Computed values

compound; symmetry; system; method; remark; result; experiment
Fe9CoPd2; P4/mmm; +1.5% biaxial strain in the (001) plane; DFT (LDA); -; net magnetic moment μ 2.1 Bohr magnetons per atom; -
Cd2HgTe3; I-4m2, no. 119; -; WC; without LO-TO splitting; highest-frequency Γ mode without LO–TO splitting 161 cm-1; -
AsGa2AlN4; P-42m, no. 111; -; DFT-PBEsol; -; softest optical mode frequency at q = 0 (negative if unstable) 137.3 cm-1; -
hexagonal GST147; P-3m1, no. 164; (0001) biaxial strain, ε = +1%; rev-vdW-DF2; -; "lattice constant a 4.353 angstrom; unit-cell parameter c 23.34 angstrom; calculated density 6.299 g cm⁻³; mean nearest-neighbor separation 3.045 angstrom; minimum distance from Sb to its nearest neighbors 3.035 angstrom; d_max from Sb to its first coordination shell 3.204 angstrom"; "unstrained GeSb4Te7 (P-3m1): a = 4.27, c = 23.84 Å (powder, X-ray diffraction); unstrained GeSb4Te7 (trigonal, P-3m1): density = 6.503 g/cm³ (calculated from lattice parameters)"
Y2Fe5Ni5; Amm2; +3% biaxial strain in the (001) plane, other dimensions held; DFT-PBE; -; "D(E) averaged from about 0.4 eV below to about 0.4 eV above E_F 0.995 states/eV per atom; degree of spin polarisation around E_F -55.60 %; largest local spin magnetic moment μ_spin 2.578 μ_B; average in-plane normal stress (+ tensile, − compressive) 7.983 GPa"; -
Li3Cd; Fm-3m, no. 225; -; SCAN; -; "D(E) averaged from about 0.2 eV below to about 0.2 eV above E_F 0.431 states/eV per atom; mean magnitude of the group velocity on the Fermi surface 8.116 10⁵ m/s"; -
Sr3TiRu2O9; Cmmm, no. 65; -; SevenNet-0 (machine-learned potential); -; softest optical mode frequency at q = 0 (negative if unstable) -55.38 cm-1; -
Ag2TaNbO6; R3; +3.6% biaxial strain in the (0001) plane, other dimensions held; HSE06@PBE; -; computed direct gap E_g,dir 3.815 eV; -
platinum disulphide (PtS2); -; nanosheet, same cell size and shape as PtSe2; DFT-HSE06; -; electron affinity 4.7 eV; -
chalcopyrite AgAlSe2; I-42d; +3% biaxial strain in the (110) plane; DFT-PBE; -; strain perpendicular to the (110) plane -2.533 %; -
alpha-anhydrous beryllium sulfate; -; -; DFT-PBEsol; doubtful; directionally averaged hole effective mass (harmonic mean) 4.757 m₀; -
CoAg2Al5; P-3m1, no. 164; -; PET-OMat-S (machine-learned potential); -; "c44 22.47 GPa; ν_VRH 0.362; longitudinal wave velocity of the polycrystalline aggregate 4.837 km s⁻¹; isotropic aggregate V_S 2.251 km s⁻¹; Debye temperature from elastic wave velocities 301.9 K"; -
WN2; Fd-3m; +4.5% uniaxial strain along [001]; PET-MAD-S 1.6 (machine-learned potential); -; mean atomic volume 26 Å3/atom; unstrained WN2 (R-3m): volume = 13.18 Å³/atom (diffraction)
sodium metaniobate (NaNbO3); P4/mbm, no. 127; 8 GPa; PET-OMAD-S (machine-learned potential); -; mean atomic volume 11 Å3/atom; NaNbO3 (Pbcm) at ambient pressure: volume = 11.89 Å³/atom (diffraction)
Cs2AgCrCl6; P-3m1; -; DFT-r2SCAN; -; computed bandgap 1.8 eV; -
lithium tellurate (Li2TeO4); Cmcm, no. 63; -; DFT-PBEsol; -; static dielectric constant κ 11; -
Ba2HfPbO6; P4/mmm, no. 123; -; DFT (LDA); -; computed bandgap 0.5 eV; -
BaSrNb2O6; P4/mmm, no. 123; -; rSCAN; -; D(E) averaged from about 0.2 eV below to about 0.2 eV above E_F 0.254 states/eV per atom; -
frohbergite (iron ditelluride); -; -; DFT-PBE; -; mean atomic volume 21 Å3/atom; volume = 21.44 Å³/atom (diffraction)
platinum diphosphide (PtP2); Pa-3, no. 205; same cell size and shape as PtAs2; DFT-PBEsol; -; m_e* 0.14 m₀; -
fluorite calcium difluoride; -; uniaxial strain ε = +3% along [001]; revPBE+D3(BJ); -; computed bandgap 7.1 eV; unstrained CaF2 (Fm-3m): band gap = 12.1 eV (bulk)
W3Mn; R-3m; -; DFT-PBE; -; "D(E) averaged from about 0.2 eV below to about 0.2 eV above E_F 0.806 states/eV per atom; mean magnitude of the group velocity on the Fermi surface 4.352 10⁵ m/s; degree of spin polarisation around E_F 41.84 %; largest local spin magnetic moment μ_spin 1.693 μ_B"; -
cinnabar (mercury(II) sulfide); -; -; GLLB-SC; -; m_e* 0.61 m₀; HgS (sphalerite, F-43m): electron mass = 0.045 m_e
Co3Au5; P4mm, no. 99; -; DFT-PBE; -; computed bandgap 0.0 eV; -